{"formula": "ScAl2Ga2N5", "sg": "No. 119", "case": "-0.5% biaxial strain in the (001) plane", "xc": "HSE06", "length of lattice vector a [Å]": 3.176, "length of lattice vector c [Å]": 22.79, "ρ [g/cm3]": 4.456, "mean distance to the closest neighbouring atom [Å]": 1.934, "shortest Sc–X distance (X in the first shell) [Å]": 2.066, "maximum first-shell Sc–neighbour separation r_max [Å]": 2.066}
{"formula": "MnFe3B4", "sg": "Pmm2", "xc": "r2SCAN", "length of lattice vector a [Å]": 2.927, "cell parameter along the b axis [Å]": 2.934, "length of lattice vector c [Å]": 7.628, "ρ [g/cm3]": 6.734, "mean distance to the closest neighbouring atom [Å]": 1.969}
{"formula": "In5GaP2As4", "sg": "P4mm", "case": "at 3 GPa", "xc": "r2SCAN", "length of lattice vector a [Å]": 3.904, "length of lattice vector c [Å]": 16.48, "ρ [g/cm3]": 6.649, "mean distance to the closest neighbouring atom [Å]": 2.677, "shortest P–X distance (X in the first shell) [Å]": 2.646, "maximum first-shell P–neighbour separation r_max [Å]": 2.760}
{"formula": "silver thioarsenate", "sg": "No. 31", "xc": "r2SCAN", "length of lattice vector a [Å]": 7.809, "cell parameter along the b axis [Å]": 6.982, "length of lattice vector c [Å]": 6.606, "ρ [g/cm3]": 4.857, "mean distance to the closest neighbouring atom [Å]": 2.317, "expt.": "a = 7.801, b = 6.973, c = 6.567 Å (diffraction, on the paper's own axes)"}
{"formula": "YSc2Au3", "sg": "No. 123", "xc": "r2SCAN", "length of lattice vector a [Å]": 3.462, "length of lattice vector c [Å]": 10.30, "ρ [g/cm3]": 10.35, "mean distance to the closest neighbouring atom [Å]": 2.947}
{"formula": "TiSnS2Se2", "sg": "No. 8", "case": "-1.6% uniaxial strain along [010]", "xc": "r²SCAN+D3(BJ)", "length of lattice vector a [Å]": 13.69, "cell parameter along the b axis [Å]": 3.528, "length of lattice vector c [Å]": 6.443, "ρ [g/cm3]": 4.707, "mean distance to the closest neighbouring atom [Å]": 2.505, "shortest Sn–X distance (X in the first shell) [Å]": 2.556}
{"formula": "dicalcium manganate", "sg": "No. 139", "xc": "r2SCAN", "remark": "not the ground state", "length of lattice vector a [Å]": 3.706, "length of lattice vector c [Å]": 11.81, "ρ [g/cm3]": 4.077, "mean distance to the closest neighbouring atom [Å]": 1.993, "expt.": "a = 3.67, c = 12.08 Å (K2MgF4 type), density = 4.067 g/cm³ (K2NiF4 type, powder, 298 K, from measured lattice constants, X-ray density)"}
{"formula": "ilmenite-type ZnSiO3", "sg": "R-3", "xc": "HSE06", "length of lattice vector a [Å]": 4.749, "length of lattice vector c [Å]": 13.83, "ρ [g/cm3]": 5.218, "mean distance to the closest neighbouring atom [Å]": 1.812, "shortest Si–X distance (X in the first shell) [Å]": 1.770, "maximum first-shell Si–neighbour separation r_max [Å]": 1.807, "expt.": "a = 4.746, c = 13.757 Å (ilmenite), density = 5.253 g/cm³ (ilmenite, X-ray density, powder X-ray diffraction)"}
{"formula": "K2BaIrO4", "sg": "No. 119", "case": "-2% biaxial strain in the (001) plane", "xc": "HSE06", "length of lattice vector a [Å]": 6.200, "length of lattice vector c [Å]": 7.195, "ρ [g/cm3]": 5.664, "mean distance to the closest neighbouring atom [Å]": 2.207, "shortest Ba–X distance (X in the first shell) [Å]": 2.851, "maximum first-shell Ba–neighbour separation r_max [Å]": 2.851}
{"formula": "Fe2AlB2 MAB phase", "case": "+1.2% uniaxial strain along [100]", "xc": "r2SCAN", "length of lattice vector a [Å]": 2.927, "cell parameter along the b axis [Å]": 10.90, "length of lattice vector c [Å]": 2.857, "ρ [g/cm3]": 5.838, "mean distance to the closest neighbouring atom [Å]": 2.007, "shortest B–X distance (X in the first shell) [Å]": 1.750, "expt.": "Fe2AlB2 (orthorhombic Fe2AlB2 type, Cmmm): a = 2.926, b = 11.025, c = 2.871 Å (300 K, X-ray powder diffraction, on the paper's own axes)"}
{"formula": "stannite Cu2HgGeS4", "sg": "I-42m", "case": "-3% biaxial strain in the (110) plane", "xc": "HSE06", "length of lattice vector a [Å]": 5.504, "length of lattice vector c [Å]": 10.28, "ρ [g/cm3]": 5.644, "mean distance to the closest neighbouring atom [Å]": 2.278, "shortest Hg–X distance (X in the first shell) [Å]": 2.526, "maximum first-shell Hg–neighbour separation r_max [Å]": 2.555, "expt.": "unstrained Cu2HgGeS4 (I-42m): a = 5.487, c = 10.542 Å (diffraction); unstrained Cu2HgGeS4 (tetragonal, low-temperature modification, I-42m): density = 5.5339 g/cm³ (X-ray density)"}
{"formula": "Sr2MnReO6", "sg": "No. 225", "xc": "r2SCAN", "remark": "doubtful", "length of lattice vector a [Å]": 7.915, "ρ [g/cm3]": 6.864, "mean distance to the closest neighbouring atom [Å]": 2.122}
{"formula": "La3Cr2N6", "sg": "No. 139", "case": "spins ferromagnetic", "xc": "r2SCAN", "length of lattice vector a [Å]": 3.856, "length of lattice vector c [Å]": 20.04, "ρ [g/cm3]": 6.741, "mean distance to the closest neighbouring atom [Å]": 2.075, "expt.": "La3Cr2N6 (I4/mmm): a = 3.853, c = 20.508 Å"}
{"formula": "ZrTiS4", "sg": "C2/m", "xc": "r²SCAN+D3(BJ)", "length of lattice vector a [Å]": 13.04, "cell parameter along the b axis [Å]": 3.543, "length of lattice vector c [Å]": 6.138, "ρ [g/cm3]": 3.542, "mean distance to the closest neighbouring atom [Å]": 2.456, "conventional unit-cell parameter β [deg]": 117.9}
{"formula": "hydrogen bromide phase III", "case": "+1.2% biaxial strain in the (001) plane", "xc": "r²SCAN+D3(BJ)", "remark": "doubtful", "length of lattice vector a [Å]": 6.274, "length of lattice vector c [Å]": 5.357, "expt.": "HBr (Cmc21): a = 6.12, b = 5.44, c = 5.614 Å (diffraction, on the paper's own axes)"}
{"formula": "Cd2SnPbP3Sb", "sg": "No. 1", "xc": "r2SCAN", "length of lattice vector a [Å]": 6.097, "cell parameter along the b axis [Å]": 6.160, "length of lattice vector c [Å]": 7.418, "ρ [g/cm3]": 5.591, "mean distance to the closest neighbouring atom [Å]": 2.591}
{"formula": "TlAlPo2", "sg": "No. 140", "case": "+3% biaxial strain in the (001) plane", "xc": "HSE06", "length of lattice vector a [Å]": 9.054, "length of lattice vector c [Å]": 6.892, "ρ [g/cm3]": 7.634, "mean distance to the closest neighbouring atom [Å]": 2.920, "shortest Tl–X distance (X in the first shell) [Å]": 3.446, "maximum first-shell Tl–neighbour separation r_max [Å]": 3.788}
{"formula": "LiH3O2", "sg": "No. 12", "case": "+1.5% biaxial strain in the (001) plane", "xc": "HSE06+D3", "length of lattice vector a [Å]": 7.378, "cell parameter along the b axis [Å]": 8.315, "length of lattice vector c [Å]": 3.093, "ρ [g/cm3]": 1.575, "mean distance to the closest neighbouring atom [Å]": 1.148, "shortest O–X distance (X in the first shell) [Å]": 0.967, "expt.": "LiH3O2 (C2/m): a = 7.37, b = 8.26, c = 3.19 Å (diffraction, on the paper's own axes); unstrained LiH3O2 (C2/m): density = 1.5 g/cm³"}
{"formula": "Ba2Mg4Au2ZnCd", "sg": "No. 99", "xc": "r2SCAN", "length of lattice vector a [Å]": 4.556, "length of lattice vector c [Å]": 25.42, "ρ [g/cm3]": 5.941, "mean distance to the closest neighbouring atom [Å]": 2.958}
{"formula": "La12PdAuIn4", "sg": "No. 189", "xc": "r2SCAN", "length of lattice vector a [Å]": 9.093, "length of lattice vector c [Å]": 8.058, "ρ [g/cm3]": 6.992, "mean distance to the closest neighbouring atom [Å]": 3.234}
{"formula": "V2Pt3", "sg": "No. 71", "case": "at 3 GPa", "xc": "r2SCAN", "length of lattice vector a [Å]": 2.700, "cell parameter along the b axis [Å]": 3.813, "length of lattice vector c [Å]": 13.77, "ρ [g/cm3]": 16.10, "mean distance to the closest neighbouring atom [Å]": 2.655, "shortest Pt–X distance (X in the first shell) [Å]": 2.648}
{"formula": "WAs2", "sg": "C2/m", "xc": "r2SCAN", "length of lattice vector a [Å]": 9.080, "cell parameter along the b axis [Å]": 3.351, "length of lattice vector c [Å]": 7.715, "ρ [g/cm3]": 10.84, "mean distance to the closest neighbouring atom [Å]": 2.544, "conventional unit-cell parameter β [deg]": 119.4, "expt.": "a = 9.085, b = 3.318, c = 7.69 Å (powder, X-ray diffraction, on the paper's own axes)"}
{"formula": "HfSSe", "sg": "C2/m", "case": "at 3 GPa", "xc": "r²SCAN+D3(BJ)", "length of lattice vector a [Å]": 23.89, "cell parameter along the b axis [Å]": 3.637, "length of lattice vector c [Å]": 6.286, "ρ [g/cm3]": 7.266, "mean distance to the closest neighbouring atom [Å]": 2.558, "shortest Se–X distance (X in the first shell) [Å]": 2.635}
{"formula": "TiO", "sg": "P-62m", "xc": "r2SCAN", "length of lattice vector a [Å]": 4.988, "length of lattice vector c [Å]": 2.875, "ρ [g/cm3]": 5.136, "mean distance to the closest neighbouring atom [Å]": 2.012, "minimum Ti–neighbor distance d_min [Å]": 1.968, "expt.": "a = 4.994, c = 2.877 Å (single crystal, X-ray diffraction); TiO (NaCl structure, Fm-3m): density = 4.93 g/cm³ (about 16% of lattice sites vacant)"}
{"formula": "Fe2Co7Pt3", "sg": "No. 8", "case": "-3% biaxial strain in the (001) plane", "xc": "PBEsol", "length of lattice vector a [Å]": 12.81, "cell parameter along the b axis [Å]": 2.538, "length of lattice vector c [Å]": 8.486, "ρ [g/cm3]": 13.36, "mean distance to the closest neighbouring atom [Å]": 2.400, "shortest Co–X distance (X in the first shell) [Å]": 2.331}
{"formula": "GaBr2", "sg": "C2/m", "case": "at 1.5 GPa", "xc": "r²SCAN+rVV10", "length of lattice vector a [Å]": 9.528, "cell parameter along the b axis [Å]": 7.103, "length of lattice vector c [Å]": 5.257, "ρ [g/cm3]": 4.391, "mean distance to the closest neighbouring atom [Å]": 2.359, "shortest Br–X distance (X in the first shell) [Å]": 2.308, "expt.": "GaBr2 (phase not stated) at ambient pressure: density = 3.46 g/cm³"}
{"formula": "PbHfS3", "sg": "No. 161", "case": "-2.4% biaxial strain in the (0001) plane", "xc": "HSE06", "length of lattice vector a [Å]": 6.753, "length of lattice vector c [Å]": 17.69, "ρ [g/cm3]": 6.872, "mean distance to the closest neighbouring atom [Å]": 2.556, "shortest Pb–X distance (X in the first shell) [Å]": 2.910, "maximum first-shell Pb–neighbour separation r_max [Å]": 2.937, "expt.": "unstrained PbHfS3 (orthorhombic, Pnma): density = 6.84 g/cm³ (X-ray density)"}
{"formula": "PtPdV6Si4", "sg": "No. 6", "case": "-1% uniaxial strain along [010]", "xc": "r2SCAN", "length of lattice vector a [Å]": 5.292, "cell parameter along the b axis [Å]": 3.995, "length of lattice vector c [Å]": 7.613, "ρ [g/cm3]": 7.446, "mean distance to the closest neighbouring atom [Å]": 2.465, "shortest Pd–X distance (X in the first shell) [Å]": 2.495}
{"formula": "In3Ga3Se4Te2", "sg": "No. 8", "xc": "r²SCAN+D3(BJ)", "length of lattice vector a [Å]": 17.01, "cell parameter along the b axis [Å]": 3.997, "length of lattice vector c [Å]": 12.43, "ρ [g/cm3]": 5.352, "mean distance to the closest neighbouring atom [Å]": 2.548, "conventional unit-cell parameter β [deg]": 124.3}
{"formula": "C18H24N2O4", "sg": "P-1", "xc": "HSE06+D3", "remark": "doubtful: two programs disagree under rVV10", "length of lattice vector a [Å]": 5.079, "expt.": "a = 5.226, b = 6.893, c = 12.162 Å (single crystal, 93 K, single-crystal X-ray diffraction, on the paper's own axes)"}
{"formula": "NiAg5In4", "sg": "No. 12", "xc": "r2SCAN", "length of lattice vector a [Å]": 17.95, "cell parameter along the b axis [Å]": 4.150, "length of lattice vector c [Å]": 5.576, "ρ [g/cm3]": 8.558, "mean distance to the closest neighbouring atom [Å]": 2.692, "conventional unit-cell parameter β [deg]": 99.06}
{"formula": "HfZrZn2Ga4", "sg": "No. 139", "case": "+1% biaxial strain in the (110) plane", "xc": "r2SCAN", "length of lattice vector a [Å]": 5.742, "length of lattice vector c [Å]": 8.032, "ρ [g/cm3]": 8.520, "mean distance to the closest neighbouring atom [Å]": 2.844, "shortest Hf–X distance (X in the first shell) [Å]": 2.844, "maximum first-shell Hf–neighbour separation r_max [Å]": 2.871}